Calculated properties

## CaVS3 in Pnma
DFT (LDA) results
density of states within about 0.4 eV of the Fermi energy: 0.541 states/eV per atom
spin polarization P close to the Fermi level: 82.27 %
highest spin moment of any atom: 1.305 μB

## Sr$_2$CuFeO$_3$Se in P4/nmm, lattice fixed to that of Ca$_2$CuFeO$_3$Se
DFT-PBEsol results
density of states within about 0.4 eV of the Fermi energy: 0.356 states/eV per atom
spin polarization P close to the Fermi level: -62.75 %
highest spin moment of any atom: 3.340 μB
experiment: unstrained Sr2CuFeO3Se (P4/nmm): ordered moment 4.07 μB (for Fe, 1.5 K, neutron powder diffraction)

## RuRh$_2$In$_3$ in I4/mmm, I4/mmm-ordered, unlike-pair fraction 67%
HLE17 results
remark: doubtful: the average over energy may be far from the value at the Fermi level itself, and can even change the other way
density of states within about 0.4 eV of the Fermi energy: 0.327 states/eV per atom

## Hf$_5$Ga$_6$ in Cmmm, lattice fixed to that of Ti$_5$Ga$_6$
DFT-PBEsol results
density of states within about 0.4 eV of the Fermi energy: 0.426 states/eV per atom

## MnNi$_2$Ga$_3$ in P4/mmm, lattice fixed to that of MnNi$_2$Al$_3$
DFT-PBEsol results
density of states within about 0.4 eV of the Fermi energy: 0.503 states/eV per atom
G$_{VRH}$: 57.16 GPa
polycrystalline Young's modulus (Hill): 154.3 GPa
single-crystal elastic constant C11: 220.0 GPa
single-crystal elastic constant C12: 134.2 GPa
single-crystal elastic constant C13: 159.5 GPa

## Mn8Co10NiPd in I4/mmm, at 5 GPa
DFT-r2SCAN results
density of states within about 0.4 eV of the Fermi energy: 0.836 states/eV per atom
spin polarization P close to the Fermi level: 29.73 %
highest spin moment of any atom: 2.977 μB

## In$_5$BP$_4$Sb$_2$ in Cm
DFT-HSE06 results
density of states within about 0.4 eV of the Fermi energy: 0.060 states/eV per atom

## Y3TiCo8 in R3m, at 5 GPa
DFT-r2SCAN results
remark: doubtful: the average over energy may be far from the value at the Fermi level itself, and can even change the other way
density of states within about 0.4 eV of the Fermi energy: 0.821 states/eV per atom